[LDA] intermetallic Fe4HgPb (P-6m2): density of states within about 0.2 eV of the Fermi level = 1.056 states/eV per atom, spin polarisation near the Fermi level = -60.02 %, largest spin moment on one atom = 2.587 μB
[SevenNet-0+D3(BJ) (machine-learned potential)] calcium indium arsenide CaInAs (P3m1): bulk modulus = 49 GPa
[PBEsol] barium lead zirconium oxide BaPbZr2O6 (I4mm), -0.5% uniaxial strain parallel to [100] (remark: doubtful): hole mass (harmonic mean over directions) = 1.087 m_e
[r²SCAN+D3(BJ)] CuS (Fm-3m): volume = 14 Å³/atom [observed: CuS (P63/mmc): volume = 16.97 Å³/atom (diffraction)]
[PBEsol] WSeTe, two-dimensional crystal, biaxially strained in plane by -1.2%: ionization potential = 4.8 eV
[B3LYP] silver copper oxide AgCu3O2 (R-3m), at a pressure of 16 GPa: calculated smallest direct gap = 2.264 eV
[SCAN] Pt3Se4Te2 (P-3m1) (remark: doubtful: it includes the strain energy of another functional's geometry): formation energy = -0.5 eV/atom
[PBEsol] indium gallium aluminum phosphide InGaAl2P4 (Pmm2): formation energy = -0.4 eV/atom
[PBE] ordered Mg0.75Zn0.25O (Imm2), -2% uniaxial strain parallel to [100]: volume = 11 Å³/atom
[PBE] Si (C2/m), biaxial ε_∥ = +0.8%, (001) plane: lowest optical phonon at the zone centre (negative if imaginary) = 91.68 cm⁻¹
[r2SCAN] strontium manganese fluoride SrMnF5 (P212121): magnetic moment = 0.6 μB/atom
[LDA] GeBi2Sb2Te7 (P3m1) (remark: doubtful: the gap is so narrow that the bands may be inverted): hole mass (harmonic mean over directions) = 0.048 m_e